Computed values

Calculations on ordered Rb1.5K0.5S (space group P-4m2) with DFT-r2SCAN yield an atomic volume of 37.9 Å³ per atom.
Calculations on La6AsP3Se2 (space group C2) with HSEsol+SOC yield an atomic volume of 27.3 Å³ per atom.
Calculations on KInO2 (space group P-3m1) with DFT-PBEsol yield an atomic volume of 14.6 Å³ per atom.
Experimentally, K2NaAlF6 (Fm-3m) has a volume of 13.36 Å³/atom (diffraction). Calculations on K2NaAlF6 (space group Fm-3m) with MACE-MPA-0 (machine-learned potential) yield an atomic volume of 14.1 Å³ per atom.
With MS1, we obtain for FrCs2TaO4 (space group I-42m) an atomic volume of 27.1 Å³ per atom.
With DFT-HSE06, we obtain for Pd7Ni (space group Fm-3m) an atomic volume of 14.6 Å³ per atom.
Calculations on Ca3Cd2Al (space group P4/mmm) with DFT-PBEsol yield an atomic volume of 26.1 Å³ per atom.
Calculations on Mo4Pt (space group R-3m) with DFT-PBEsol yield an atomic volume of 15.3 Å³ per atom.
Calculations on ordered AlAs0.5Sb0.5 (space group Pmn2_1) (at 1.5 gigapascals) with PET-OMAD-S (machine-learned potential) yield an atomic volume of 25.2 Å³ per atom.
Calculations on K2C4N4IBr (space group C2/m) with DFT-PBEsol yield an atomic volume of 24.7 Å³ per atom.
Calculations on CdHg2ZnTe4 (space group Pmm2) with optB86b-vdW yield an atomic volume of 33.7 Å³ per atom.
With vdW-DF-cx, we obtain for InBSb2 (space group P-4m2) an atomic volume of 26.1 Å³ per atom.
Calculations on B2NP (space group I-42d) (at 3 gigapascals) with DFT-r2SCAN yield an atomic volume of 8.5 Å³ per atom.
Calculations on Nb2Ta (space group C2/m) with DFT-r2SCAN yield an atomic volume of 18.0 Å³ per atom.
With r2SCAN+SOC, we obtain for LiCuC2 (space group P4/mmm) an atomic volume of 13.7 Å³ per atom.
With rMS-RPBEl, we obtain for PdNiCuIn (space group I-4m2) an atomic volume of 14.2 Å³ per atom.
With r2SCAN+D4, we obtain for BaHBrCl (space group Pm) an atomic volume of 26.8 Å³ per atom.
Calculations on GaAlPAs (space group R3m) (ε_[0001] = -2%, uniaxial) with rSCAN yield an atomic volume of 21.4 Å³ per atom.
Calculations on NaBaLaBr6 (space group P3) with DFT-HSE06 yield an atomic volume of 31.0 Å³ per atom.
With DFT-r2SCAN, we obtain for In2Al2PSbAs2 (space group Pm) an atomic volume of 26.3 Å³ per atom.
With PET-MAD-S 1.6 (machine-learned potential), we obtain for In2Ga4AlP7 (space group Imm2) (ε_[100] = -2%, uniaxial) an atomic volume of 21.5 Å³ per atom.
Calculations on TiMoS4 (space group R3m) (-0.8% uniaxial strain along [1-100]) with HSE06+D3(BJ) yield an atomic volume of 17.1 Å³ per atom.
Calculations on Ru5Ni (space group P-6m2) with rev-vdW-DF2 yield an atomic volume of 13.1 Å³ per atom.
With DFT (LDA), we obtain for Ti3W (space group Pm-3n) an atomic volume of 15.6 Å³ per atom.
With DFT-r2SCAN, we obtain for RbInO2 (space group R-3m) an atomic volume of 15.5 Å³ per atom.
Calculations on RbNaCaH4 (space group I4mm) with OFR2 yield an atomic volume of 18.2 Å³ per atom.
In experiments on CsPbBr3 (Pnma), the volume is 39.83 Å³/atom (diffraction). Calculations on orthorhombic CsPbBr3 (space group Pnma) with DFT-r2SCAN yield an atomic volume of 38.5 Å³ per atom.
With PET-OMat-S (machine-learned potential), we obtain for NbW2Ir3 (space group P4/mmm) an atomic volume of 15.5 Å³ per atom.
With DFT-PBEsol, we obtain for NbTa2W3 (space group P4/mmm) an atomic volume of 16.5 Å³ per atom.
Calculations on Ga3AlAs4 (space group R3m) with PET-OMAD-S+D3(BJ) (machine-learned potential) yield an atomic volume of 22.1 Å³ per atom.
With DFT-HSE06, we obtain for CsRbKIrBr6 (space group F-43m) an atomic volume of 35.5 Å³ per atom.
With DFT-r2SCAN, we obtain for Sb3AlNAs3 (space group Cm) (under biaxial strain of +3% in the (001) plane) (remark: doubtful: it relaxed to a cell whose proportions differ from the given one's by over 8%) an atomic volume of 27.2 Å³ per atom.